First-principles data

We ran DFT-PBEsol on the (11-20) surface of GaAlAs2 (R3m) (4.0 Å film) and found that its theoretical bandgap is 1.66 eV. In the lab, WS2 (2H, P63/mmc) shows an optical gap of 1.99 eV (monolayer, film, photoluminescence). When a sheet of WS2 (P63/mmc) (2 layers) is calculated with DFT (LDA), the theoretical bandgap is 1.34 eV.